DFT results

## cubic CoMn (Pm-3m), +4.5% uniaxial deformation along [001]
PBEsol results
volume: 11.2 Å³/atom

## tetragonal Al$_{2}$Ni$_{4}$IrRuC (P4/mmm), +2.4% uniaxial deformation along [110]
optPBE-vdW results
density of states within about 0.4 eV of the Fermi level: 0.622 states/eV per atom

## Co3AgRu3 (I4mm)
r²SCAN results
net moment: 0.90 μB/atom

## tetragonal Ag$_{4}$Au$_{4}$Ge (I4/mmm)
LDA results
density of states within about 0.2 eV of the Fermi level: 0.303 states/eV per atom

## CaIn3 (Pm-3m), on the lattice of CaPb3
LDA results
remark: doubtful
density of states within about 0.2 eV of the Fermi level: 0.608 states/eV per atom
mean Fermi velocity: 7.695 10⁵ m/s

## TaRh2 (Cmmm)
PBEsol results
volume: 14.7 Å³/atom

## tetragonal Pt$_{6}$TiMg (P4/mmm)
LAK results
remark: doubtful: it includes the strain energy of another functional's geometry
energy of formation: -0.78 eV/atom

## monoclinic CuHgScTe3 (No. 8)
PBEsol results
remark: doubtful
hole mass (harmonic mean over directions): 0.347 m_e

## cubic FeCaSrRaS$_{6}$ (F-43m)
PBEsol results
energy of formation: -1.16 eV/atom

## tetragonal AgRbCs$_{4}$O$_{2}$Se (P4/mmm)
SevenNet-l3i5 (machine-learned potential) results
remark: without LO-TO splitting
top optical phonon: 516 cm-1

## tetragonal AlGaPd$_{2}$Sr (I-4m2)
PBEsol results
volume: 19.7 Å³/atom

## body-centered cubic Pt
PBEsol+SOC results
density of states within about 0.2 eV of the Fermi level: 0.986 states/eV per atom

## tetragonal Ga$_{2}$Hg$_{2}$Sr (P4/nmm), lattice fixed to that of SrAu$_{2}$Ga$_{2}$
LDA results
density of states within about 0.2 eV of the Fermi level: 0.365 states/eV per atom

## monoclinic Ir$_{2}$P$_{3}$N (P2$_{1}$)
r²SCAN results
volume: 13.9 Å³/atom

## Bi2YS4Cl (C2/m), at 1.5 GPa
r²SCAN results
longest distance from S to its first shell of neighbours: 2.746 Å
change in volume: -3.520 %

## orthorhombic CIN (Pmmn), 1.5 GPa
rVV10 results
computed smallest direct gap: 3.417 eV

## tetragonal C$_{5}$H$_{5}$NO (P4$_{1}$2$_{1}$2), 2 GPa
rVV10 results
volume: 8.2 Å³/atom
observed: C5H5NO (P41212) at ambient pressure: volume = 8.82 Å³/atom (295 K, diffraction)

## tetragonal AlNa$_{3}$F$_{6}$ (I4/mmm)
r2SCAN0 results
computed smallest direct gap: 8.607 eV

## CoAg2Cu3Sn6 (P3m1)
PBEsol results
energy of formation: -0.04 eV/atom

## monoclinic IrCuAg$_{2}$Co$_{2}$ (C2/m)
PET-OMat-S (machine-learned potential) results
bulk modulus: 140 GPa

## tetragonal ULi$_{2}$O$_{4}$ (I4/mmm)
SevenNet-0 (machine-learned potential) results
energy of formation: -2.61 eV/atom
observed: ULi2O4 (Pnma): formation enthalpy = -1967.4 kJ/mol (298.15 K, solution calorimetry)

## tetragonal CS$_{2}$ (P4$_{2}$/mnm), 1.5 GPa
r2SCAN+D3(BJ) results
volume: 22.9 Å³/atom

## orthorhombic FeCrH (Pmma)
HISS results
density of states within about 0.2 eV of the Fermi level: 0.480 states/eV per atom

## rhombohedral Rh$_{3}$Zr$_{2}$Y$_{2}$ (R-3m), (0001) biaxial strain, ε = -0.5%
r²SCAN results
lattice constant a: 4.573 Å
lattice constant c: 24.69 Å
density: 7.450 g/cm³
mean distance to the nearest neighbour: 2.812 Å
shortest distance from Rh to its first shell of neighbours: 2.754 Å
longest distance from Rh to its first shell of neighbours: 3.395 Å